Computed values

ordered Cu₂ZnSi₀.₅Ge₀.₅S₄ (space group C2), +1% uniaxial strain along [010] | HSE06 hybrid DFT | longest distance from S to its first shell of neighbours: 2.374 Å
intermetallic Ir₂Pt₇ (space group P3̄1m) | BLYP | calculated band gap: 0.0 eV
MgZn₅Se₂Te₄ (space group P3m1), +2.4% biaxial strain in the (0001) plane | r2SCAN meta-GGA | calculated smallest direct gap: 1.301 eV
intermetallic Ir₅Ni (space group Cmmm) | SevenNet-0 (machine-learned potential) | bulk modulus: 318 GPa
intermetallic HfPd (space group P4/nmm), +1.5% biaxial strain in the (110) plane | r2SCAN meta-GGA | calculated band gap: 0.0 eV
YSnGe (yttrium tin germanide) (space group P6₃/mmc) | HSE06 hybrid DFT | volume: 25 Å³/atom
rhombohedral BiAlO3 (space group R3c), -0.5% biaxial strain in the (11-20) plane | HSE06 hybrid DFT | calculated smallest direct gap: 4.140 eV
Hf2BAs (space group Cmcm) | DFT (PBEsol) | volume: 16 Å³/atom
C4H9N5 (space group C2/c), -1.5% biaxial strain in the (001) plane, other dimensions held | HSE06+D3 | mean distance to the nearest neighbour: 1.150 Å | shortest distance from H to its first shell of neighbours: 1.066 Å | longest distance from H to its first shell of neighbours: 1.092 Å
Sb₂SnTeSe₄ (space group P1) | DFT-LDA (remark: doubtful: it includes the strain energy of another functional's geometry) | formation energy: -0.1 eV/atom
intermetallic Co₂PtNi₃ (space group R3̄m) | EAM (force field) (remark: without LO-TO splitting) | highest zone-center phonon frequency: 307 cm-1
TiZrO4 (space group C2/m), -3% uniaxial strain along [001] | DFT (PBEsol) | calculated smallest direct gap: 3.276 eV; vs measured: unstrained TiZrO4 (alloy, Pbcn): band gap 3.65 eV (diffuse reflectance at room temperature)